First-principles data

Within PET-OMAD-S (machine-learned potential), BaLi2Se2 (I4/mmm) is found to have a lowest optical phonon at the zone centre (negative if imaginary) of 68.68 cm⁻¹.
CuMn2InS4 (I-42m) (on the lattice of CuMn2InSe4) was studied in DFT-r2SCAN, where its largest spin moment on one atom equals 4.458 μB.
Within LDA (VWN), La2CoSn (R3m) is found to have a density of states within about 0.2 eV of the Fermi level of 0.965 states/eV per atom and a mean Fermi velocity of 2.238 10⁵ m/s.
MoW2Rh5 (Amm2) was studied in MACE-MPA-0 (machine-learned potential), where its bulk modulus equals 306 GPa.
Hf3NbTa4Ge4 (Amm2) was studied in MACE-MPA-0 (machine-learned potential) (remark: doubtful: the cell and its end members may not have kept one structure), where its energy of mixing from HfTaGe and NbTaGe in the I4/mmm structure equals -3.865 meV/atom.
Within DFT-r2SCAN, NaAlSe2O8 (C2/m) is found to have a mean electron mass of 0.56 m_e.
Within r2SCAN+D3(BJ), tellurium (P3221) is found to have a volume of 37.4 Å³/atom.
Ge5Si (P21) was studied in rMS-RPBEl (remark: doubtful: it includes the strain energy of another functional's geometry), where its energy of formation equals 0.17 eV/atom.
ordered Ta1.5Nb0.5Ni (Amm2) was studied in DFT-PBEsol, where its density of states within about 0.4 eV of the Fermi level equals 0.862 states/eV per atom, its shear modulus (Hill average) equals 66.96 GPa, its Young's modulus (Hill average) equals 181.8 GPa, its highest zone-centre vibration of the computed cell equals 238.9 cm⁻¹, its energy of mixing from Ta2Ni and Nb2Ni in the Fmmm structure equals -0.542 meV/atom and its Poisson's ratio (Hill average) equals 0.357.
ScInS2 (P63/mmc) was studied in r2SCAN+rVV10, where its energy of formation equals -1.57 eV/atom.
Within DFT-PBEsol, Cu2Ga3 (P-3m1) (+2.25% uniaxial strain along [0001], other dimensions held) (remark: without LO-TO splitting) is found to have a top optical phonon of 205 cm-1.
Within DFT-r2SCAN, AgCd2GaSe2S2 (Fmm2) is found to have a computed band gap of 1.18 eV.
As measured, CaSnO3 (Pm-3m) has a volume of 10.97 Å³/atom (diffraction). Within PBEsol0, calcium tin oxide (R3c) is found to have a volume of 12.3 Å³/atom.
In the lab, MnN (theta-MnN, tetragonally distorted NaCl type, I4/mmm) shows an ordered moment of 3.3 μB (for Mn, 300 K, neutron powder diffraction). Within HSE03, manganese mononitride (I4/mmm) is found to have a density of states within about 0.4 eV of the Fermi level of 0.217 states/eV per atom and a largest spin moment on one atom of 3.739 μB.
Within DFT-r2SCAN, ordered Si0.5Ge0.5O2 (Cc) (biaxially strained by +0.8% in the (001) plane) is found to have a computed smallest direct gap of 5.434 eV.
magnesium iron hexahydride (Fm-3m) was studied in DFT-r2SCAN (remark: doubtful), where its hole mass (harmonic mean over directions) equals 6.893 m_e.